First-principles data

Ag$_{2}$O (Fd$\bar{3}$m, #227) by PBEsol -> V/N 34.3 Å^3/atom [experimental value: Ag2O (Pn-3m): volume 17.98 Å³/atom (diffraction)]
BaBi2 (Cmcm) by MACE-MPA-0 (machine-learned potential) -> V/N 38.2 Å^3/atom